Simulation summary

CrN3Ta2 (#189) / PBEsol / length of lattice vector a 5.058 Å / c-axis length 2.875 Å / crystallographic density D_x 11.88 g/cm³ / ⟨d_NN⟩ 1.980 Å / shortest Cr–neighbor distance in the first coordination shell 1.899 Å / longest Cr bond length in the first coordination shell 1.899 Å
LaO8Ta2Y (#3), strained +3% in shear between [010] and [100] / vdW-DF-cx / conduction-band effective mass 1.79 m₀
O4PbSn3, freestanding sheet, uniaxially strained by +2.4% along a shortest lattice vector / LDA (remark: doubtful) / electron affinity 2.52 eV
Hf2TiCrN4 (P2/m) / LDA / magnetic moment 0.12 Bohr magnetons per atom
trigonal Se (#154) / PBE+D3 / calculated bandgap energy 0.59 eV [lab value: band gap = 1.8 eV (0 K)]
Al2AsSb (#31) / MACE-MPA-0 (machine-learned potential) / θ_D from elastic constants 298.8 K
Co4Fe7Ni3 (#123) / r2SCAN (remark: doubtful: it includes the strain energy of another functional's geometry) / formation energy from the elements -0.11 eV atom⁻¹
Sr2MnMoO6 (Fm-3m), at 4.5 GPa / PBEsol (remark: doubtful) / near-Fermi-level density of states (DOS, window half-width ≈ 0.2 eV) 0.305 states/eV per atom / spin polarisation in the vicinity of the Fermi level -35.79 % / maximum atom-resolved spin moment 2.427 μB [lab value: Sr2MnMoO6 (P21/c) at ambient pressure: ordered moment = 4.17 μB (for Mn, 1.8 K, neutron powder diffraction)]
C2Li2Pt (#164), +0.5% axial strain in the [11-20] direction / PBE / cell volume per atom 13.6 Å³/atom
AgCrTe2 (#160) / LDA / frequency of the lowest Γ-point optical mode (negative values denote imaginary frequencies) 65.99 1/cm
Ge3S2Se (#164) / PBEsol / cell volume per atom 19.8 Å³/atom
Al4As3P (#160) / PET-MAD-S 1.6 (machine-learned potential) / cell volume per atom 22.3 Å³/atom
rutile HfO2 / PBE / elastic constant C44 100.8 GPa
CGe3Si4 (#6) / HSE06 (remark: doubtful: the step to a band edge, which was taken from another method's bands, may not hold here) / calculated bandgap energy 0.00 eV
Li3CuF6 (R-3) / PBE / maximum atom-resolved spin moment 1.068 μB / ΔE relative to Pna21 1.48 meV atom⁻¹
NbO8TaW2 (#6) / PBEsol / cell volume per atom 11.3 Å³/atom
GeN4Si2 (#11), +1.6% axial strain in the [010] direction / HSE06@PBE / calculated E_g^dir 5.308 eV
gray tin (Sn) / PBEsol / cell volume per atom 35.1 Å³/atom [lab value: volume = 34.19 Å³/atom (diffraction)]
FeSb (#63), (001)-plane biaxial strain: -1.6% / LDA / magnetic moment 0.00 Bohr magnetons per atom
Cd3Mg (#187) / PBE / near-Fermi-level density of states (DOS, window half-width ≈ 0.2 eV) 0.358 states/eV per atom / shear modulus (VRH average) 9.11 GPa / isotropic Young's modulus in the Voigt–Reuss–Hill (VRH) scheme 25.49 GPa / elastic constant C11 50.70 GPa / elastic constant C12 34.15 GPa / elastic constant C13 36.65 GPa [lab value: Cd3Mg (P63/mmc): shear modulus = 11 GPa (Voigt average from measured stiffnesses)]
MoSe8W3 (#25), under biaxial strain of +1.5% in the (010) plane, other dimensions fixed / vdW-DF (remark: doubtful) / conduction-band effective mass 0.76 m₀
CaO9Pb2Zr3 (#38), +1% axial strain in the [010] direction / MACE-MPA-0 (machine-learned potential) / cell volume per atom 15.2 Å³/atom
ZrMoP2 (Imm2), +1.5% uniaxial strain along [001] / PBEsol / near-Fermi-level density of states (DOS, window half-width ≈ 0.2 eV) 0.298 states/eV per atom / strain energy per atom 1.936 meV atom⁻¹ / tension-positive uniaxial stress 2.657 GPa
Fe6NbO16Pb4 (#5) / PBE+U / formation energy from the elements -1.72 eV atom⁻¹